Calculated properties

Formula  Symmetry  System  observed  Functional  Remark  Result
LaMnSbO6  P312  -  -  r²SCAN  -  cell volume per atom 13 Å^3/atom
Ga5AlPAs5  P3m1  -  -  rev-vdW-DF2  -  CBM effective mass 0.06 m_e
YAlO2S  P4mm  -  -  MACE-MPA-0 (machine-learned potential)  -  Hill-averaged shear modulus G_H 71.01 GPa; isotropic Young's modulus in the Voigt–Reuss–Hill (VRH) scheme 179.1 GPa; C11 249.7 GPa; C12 102.5 GPa; C13 62.89 GPa; C33 190.2 GPa
In3AlN3Sb  R3m  -  -  r²SCAN  -  D_calc 6.098 g/cm³; average nearest-neighbour interatomic distance 2.168 angstrom; a 3.342 angstrom; lattice constant c 45.20 angstrom; average nearest-neighbor distance at the 4-coordinate N site 2.098 angstrom
CSi3  Pmmn  -  -  TASK  -  electronic DOS in a window of about ±0.2 eV centered on the Fermi energy 0.038 states/eV per atom
CO2  Pa-3  pressurized to 4 GPa  CO2 (pyrite type, Pa-3) at ambient pressure: a = 5.63 Å (solid); CO2 (solid, Pa-3) at ambient pressure: density 1595.2 kg/m³ (173.15 K, solid at equilibrium with its vapour)  HSE06+D3  -  a 5.229 angstrom; D_calc 2.045 g/cm³; average nearest-neighbour interatomic distance 1.159 angstrom; minimum first-shell coordination distance d_min of C 1.159 angstrom; maximum distance from C to its first-shell neighbors 1.159 angstrom; relative volume change -21.29 %
Pb2CdS2Se  Cm  +3% equibiaxial strain in (001)  -  mBEEF  -  E(ε) − E(0) 6.425 meV/atom; direction-averaged in-plane stress σ_ip (positive for tension) 1.201 GPa
TiRhP  F-43m  -  -  PBEsol  -  hole effective mass m_h* harmonically averaged over directions 0.605 m_e; Hill-averaged shear modulus G_H 64.21 GPa; isotropic Young's modulus in the Voigt–Reuss–Hill (VRH) scheme 173.0 GPa; C11 243.4 GPa; C12 161.8 GPa
LaYAgMg  P4mm  -  -  PBEsol  without LO-TO splitting  highest optical phonon frequency at Γ 216 cm^-1
Hf4InPC2  P-6m2  -  -  r²SCAN  -  electronic DOS in a window of about ±0.2 eV centered on the Fermi energy 0.344 states/eV per atom
Sn2Ge2SeS2Te  Pm  -  -  HSE06  -  calculated bandgap 0.7 eV
In4Sn2SeS  I-4  -  -  PBEsol  -  formation energy per atom -0.2 eV/atom
ZrTaFeAl3 intermetallic  R3m  -  -  HSE06  doubtful: the run may have ended in a false, metastable or unconverged electronic or spin state  lowest ω_opt(Γ) (< 0 if imaginary) -265.8 cm^-1
yttrium niobium vanadium oxide Y2NbVO8  I-4  -  -  r²SCAN  -  maximum zone-centre phonon frequency ω_max of the modelled cell 823.3 cm^-1
MnScAlS2Se2  P1  -  -  LDA+U  doubtful  hole effective mass m_h* harmonically averaged over directions 1.785 m_e
ZnAl2O4 spinel  Fd-3m  -0.5% equibiaxial strain in (001)  unstrained ZnAl2O4 (Fd-3m): thermal conductivity 27.3 W/(m K) (ceramic, 97.0% dense, xenon flash)  PBEsol  -  lowest ω_opt(Γ) (< 0 if imaginary) 189.4 cm^-1; Tr(κ_L)/3 at 300 K 29.97 W/mK; basal-plane (⊥ c) lattice thermal conductivity at T = 300 K 29.85 W/mK; lattice thermal conductivity in the c direction at 300 K 30.22 W/mK; average κ_L at 300 K (isotopically pure) 30.83 W/mK
V5Ni intermetallic  Cmmm  -  -  PBEsol  -  electronic DOS in a window of about ±0.2 eV centered on the Fermi energy 1.213 states/eV per atom
silver zinc gallium sulfide AgZnGaS3  Cm  -  -  r²SCAN  -  formation energy per atom -0.7 eV/atom
Cu3Si  I4/mmm  -  -  vdW-DF-cx  -  calculated bandgap 0.0 eV
LiZrIrPb intermetallic  F-43m  -  -  HSE06  without LO-TO splitting  highest optical phonon frequency at Γ 356 cm^-1
ZrTiMo intermetallic  P3m1  -  -  WC  -  electronic DOS in a window of about ±0.2 eV centered on the Fermi energy 1.010 states/eV per atom; ⟨v_F⟩ 2.795 10⁵ m/s
ZnGa3Y4 intermetallic  Imm2  -  -  HSE06  -  calculated bandgap 0.0 eV
AlBAsSb  R3m  at 8 GPa  -  rev-vdW-DF2  -  electronic DOS in a window of about ±0.2 eV centered on the Fermi energy 0.302 states/eV per atom; ⟨v_F⟩ 9.667 10⁵ m/s
SiGe3S4Se4  P1  -  -  rVV10  doubtful  hole effective mass m_h* harmonically averaged over directions 1.102 m_e
K3RbGe2As4  Cm  +2% uniaxial strain parallel to [100]  -  PBEsol  -  E(ε) − E(0) 1.127 meV/atom; uniaxial stress (tension positive) 0.578 GPa
indium strontium fluoride In2SrF4  I4/mmm  -  -  LDA  -  hole effective mass m_h* harmonically averaged over directions 0.937 m_e; Hill-averaged shear modulus G_H 22.21 GPa; isotropic Young's modulus in the Voigt–Reuss–Hill (VRH) scheme 56.24 GPa; C11 72.28 GPa; C12 39.85 GPa
GaAl2PSb2  P3m1  -  -  LDA  -  lowest ω_opt(Γ) (< 0 if imaginary) 46.00 cm^-1
magnesium lanthanum copper phosphide Mg2LaCuP3  P63/mmc  -  -  HSE06  without LO-TO splitting  highest optical phonon frequency at Γ 379 cm^-1
RbKZn2Bi2  P-3m1  on the lattice of RbKZn2Sb2  -  LDA  -  electronic DOS in a window of about ±0.2 eV centered on the Fermi energy 0.043 states/eV per atom
Hf2PtSe3Te3  Cm  -3% uniaxial strain along [010], other dimensions held  -  HSE06+D3(BJ)  -  calculated direct band gap 0.659 eV
lead tin sulfide PbSn2S3  P-3m1  with the lattice vectors of PbSn2Se3  -  N12  -  calculated bandgap 0.3 eV
tetradymite-type Bi2Te2Se  -  +3% uniaxial strain parallel to [1-100]  unstrained Bi2Te2Se (kawazulite, rhombohedral tetradymite-type, R-3m): band gap 0.3 eV (single crystal, 295 K, infrared reflectance with Kramers-Kronig analysis)  PBE0  -  calculated direct band gap 1.000 eV